DFT results

## ScZnInC2 (P-4m2)
GGA-PBE results
remark: without LO-TO splitting
maximum zone-center phonon frequency (no LO-TO splitting): 495 1/cm

## ordered In0.5Ga0.5As (P3m1)
PBEsol+D3(BJ) results
remark: without LO-TO splitting
maximum zone-center phonon frequency (no LO-TO splitting): 257 1/cm

## MgInAlO4 (R3m), -1% uniaxial strain along [1-100]
GGA-PBEsol results
remark: without LO-TO splitting
maximum zone-center phonon frequency (no LO-TO splitting): 700 1/cm

## cubic Li3Bi
PBE+D3(BJ) results
remark: without LO-TO splitting
maximum zone-center phonon frequency (no LO-TO splitting): 372 1/cm

## ordered Hf0.5Ti0.5N (Pmmn)
GGA-PBE results
remark: without LO-TO splitting
maximum zone-center phonon frequency (no LO-TO splitting): 557 1/cm

## AlBNAs (R3m), biaxial ε_∥ = -0.75%, (0001) plane
GGA-PBEsol results
remark: without LO-TO splitting
maximum zone-center phonon frequency (no LO-TO splitting): 869 1/cm

## Fe7Pd (Im-3m)
MACE-MPA-0 (machine-learned potential) results
remark: without LO-TO splitting
maximum zone-center phonon frequency (no LO-TO splitting): 273 1/cm

## AgSn (P63/mmc)
PET-OMAD-S (machine-learned potential) results
remark: without LO-TO splitting
maximum zone-center phonon frequency (no LO-TO splitting): 189 1/cm

## 2H-SnS2 (P-3m1), +1.6% biaxial strain in the (0001) plane, other dimensions held
PBE+D3(BJ) results
remark: without LO-TO splitting
maximum zone-center phonon frequency (no LO-TO splitting): 322 1/cm
lab value: unstrained SnS2 (P-3m1): highest zone-centre phonon 339 cm⁻¹ (single crystal, room-temperature far-infrared reflectivity)

## PbTiO3 (P4mm), biaxial ε_∥ = +1.2%, (100) plane
DFT-LDA results
remark: without LO-TO splitting
maximum zone-center phonon frequency (no LO-TO splitting): 627 1/cm
lab value: unstrained PbTiO3 (tetragonal perovskite, P4mm): highest zone-centre phonon 626.8 cm⁻¹ (ceramic, 300 K, unpolarised Raman)

## Sn2AlTaO6 (P4/mmm)
MACE-MPA-0 (machine-learned potential) results
remark: without LO-TO splitting
maximum zone-center phonon frequency (no LO-TO splitting): 648 1/cm

## Cs2AgGaCl6 (P4/mmm)
PET-OMat-S (machine-learned potential) results
remark: without LO-TO splitting
maximum zone-center phonon frequency (no LO-TO splitting): 344 1/cm

## ZnAl2O4 (Fd-3m), at the lattice parameters of ZnGa2O4
GGA-PBEsol results
remark: without LO-TO splitting
maximum zone-center phonon frequency (no LO-TO splitting): 668 1/cm
lab value: unstrained ZnAl2O4 (Fd-3m): highest zone-centre phonon 758 cm⁻¹ (single crystal, Raman)

## Sr2NbSnO6 (C2/m)
SevenNet-l3i5 (machine-learned potential) results
remark: without LO-TO splitting
maximum zone-center phonon frequency (no LO-TO splitting): 499 1/cm

## luzonite-type In0.25Ga0.75As
PET-MAD-S 1.6 (machine-learned potential) results
remark: without LO-TO splitting
maximum zone-center phonon frequency (no LO-TO splitting): 246 1/cm

## ScAlN2 (R-3m)
GGA-PBE results
remark: without LO-TO splitting
maximum zone-center phonon frequency (no LO-TO splitting): 668 1/cm

## ScZn3B (Pm-3m)
GGA-PBE results
remark: without LO-TO splitting
maximum zone-center phonon frequency (no LO-TO splitting): 513 1/cm

## AuGaS2 (P3m1)
PET-MAD-S 1.6 (machine-learned potential) results
remark: without LO-TO splitting
maximum zone-center phonon frequency (no LO-TO splitting): 406 1/cm

## MgPb2TeO6 (Fm-3m), -0.75% biaxial strain in the (001) plane
GGA-PBEsol results
remark: without LO-TO splitting
maximum zone-center phonon frequency (no LO-TO splitting): 763 1/cm
lab value: unstrained MgPb2TeO6 (Fm-3m): highest zone-centre phonon 761 cm⁻¹ (powder, Raman)

## SnC7 (P-43m), at the lattice parameters of GeC7
GGA-PBE results
remark: without LO-TO splitting
maximum zone-center phonon frequency (no LO-TO splitting): 1265 1/cm

## Li9Pb4 (P63/mmc)
MACE-MPA-0 (machine-learned potential) results
remark: without LO-TO splitting
maximum zone-center phonon frequency (no LO-TO splitting): 335 1/cm

## BaCuSF (P4/nmm), on the lattice of BaCuSeF
DFT-LDA results
remark: without LO-TO splitting
maximum zone-center phonon frequency (no LO-TO splitting): 281 1/cm

## wurtzite CdS, +4.5% [0001]/[1-100] shear strain
CHGNet 0.3.0 (machine-learned potential) results
remark: without LO-TO splitting
maximum zone-center phonon frequency (no LO-TO splitting): 271 1/cm
lab value: CdS (F-43m): highest zone-centre phonon 246 cm⁻¹ (film, 4.1 nm, 100 K, in situ resonant Raman)

## ordered Si0.5Ge0.5 (P3m1), uniaxially strained by -2% along [0001]
GGA-PBEsol results
remark: without LO-TO splitting
maximum zone-center phonon frequency (no LO-TO splitting): 485 1/cm
lab value: Si0.5Ge0.5 (diamond-type random alloy, Fd-3m): highest zone-centre phonon 490 cm⁻¹ (film, 300 K, Raman scattering)

## CrNbC2 (P-6m2)
PET-OMat-S (machine-learned potential) results
remark: without LO-TO splitting
maximum zone-center phonon frequency (no LO-TO splitting): 695 1/cm

## IrCoSi4 (R-3m)
PET-OMat-S (machine-learned potential) results
remark: without LO-TO splitting
maximum zone-center phonon frequency (no LO-TO splitting): 345 1/cm

## rutile NiF2
DFT-LDA results
remark: doubtful; without LO-TO splitting
maximum zone-center phonon frequency (no LO-TO splitting): 462 1/cm

## Ga2Al4SbAs5 (P3m1)
GFN1-xTB (tight binding) results
remark: without LO-TO splitting
maximum zone-center phonon frequency (no LO-TO splitting): 397 1/cm

## ordered Sc0.5In0.5N (C2/m), biaxial ε_∥ = -2.25%, (001) plane
GGA-PBEsol results
remark: without LO-TO splitting
maximum zone-center phonon frequency (no LO-TO splitting): 609 1/cm

## B3AlN2P2 (P3m1)
GGA-PBEsol results
remark: without LO-TO splitting
maximum zone-center phonon frequency (no LO-TO splitting): 978 1/cm

## HfS2, sheet, +3% uniaxial strain in its plane, at right angles to a shortest lattice vector, other dimensions held
GGA-PBEsol results
remark: without LO-TO splitting
maximum zone-center phonon frequency (no LO-TO splitting): 316 1/cm

## zinc-blende FeN, uniaxially strained by +0.8% along [110]
PET-OMat-S (machine-learned potential) results
remark: without LO-TO splitting
maximum zone-center phonon frequency (no LO-TO splitting): 608 1/cm